DFT results

1. SnSi3O8 (Immm): r2SCAN electron effective mass 0.36 m0
2. HfNiGeSi (Pm), -2.4% biaxial strain in the (001) plane: PBEsol density of electronic states g(E) within roughly 0.2 eV on either side of the Fermi level 0.531 states/eV per atom, half-trace of the in-plane stress tensor (compression negative) -5.071 GPa
3. Ruddlesden–Popper Li2SrNb2O7 (I4/mmm), biaxially strained by +3% in the (001) plane: MACE-MPA-0 (machine-learned potential) atomic volume 12.7 Å3/atom; vs experimental value: unstrained Li2SrNb2O7 (I4/mmm): volume = 11.76 Å³/atom (diffraction)
4. SnGe3 (P-3m1), +3% biaxial strain in the (0001) plane: GFN1-xTB (tight binding) atomic volume 27.3 Å3/atom
5. hexagonal Ge4 Li9 (P63/mmc): PET-MAD-S 1.6 (machine-learned potential) ΔEf -0.38 eV atom⁻¹
6. monoclinic Ge2 S1 Se3 Sn2 (Pm): HSE06@PBE computed bandgap energy 1.23 eV
7. trigonal F6 Li2 Sn1 (P-31m): PBE+D3(BJ) K0 63 GPa
8. tetragonal Cu1 Sc1 Se4 Zn2 (I-42m): HSE06 computed bandgap energy 2.45 eV
9. monoclinic Al5 Cu1 Pt2 (Pm), biaxially strained by +3% in the (010) plane: r2SCAN density of electronic states g(E) within roughly 0.2 eV on either side of the Fermi level 0.312 states/eV per atom, ΔE vs. the undeformed cell 8.193 meV atom⁻¹, half-trace of the in-plane stress tensor (compression negative) 3.365 GPa
10. SnGeO2, sheet: MS2 computed min. direct gap 2.106 eV
11. D023 ZrAl3 (I4/mmm): PBE (remark: doubtful: it includes the strain energy of another functional's geometry) ΔEf -0.49 eV atom⁻¹; vs experimental value: formation enthalpy = -206 kJ/mol (at 298 K, by solution calorimetry)
12. bcc Sb: r2SCAN density of electronic states g(E) within roughly 0.2 eV on either side of the Fermi level 0.591 states/eV per atom, ⟨vF⟩ 14.82 10⁵ m/s
13. orthorhombic Ba1 O6 Sr1 Ti2 (Pmm2): PBE (remark: without LO-TO splitting) highest optical phonon frequency at Γ 685 1/cm
14. tetragonal N3 O4 Sc3 Ti2 (I-4m2): SevenNet-0 (machine-learned potential) ΔEf -2.24 eV atom⁻¹
15. W7Mo (P-4m2), +3% uniaxial strain along [110], other dimensions held: PET-OMat-S (machine-learned potential) ΔE vs. the undeformed cell 19.34 meV atom⁻¹, tension-positive uniaxial stress 12.15 GPa
16. rhombohedral Fe3 Pd1 Pt3 (R3): PBEsol computed bandgap energy 0.00 eV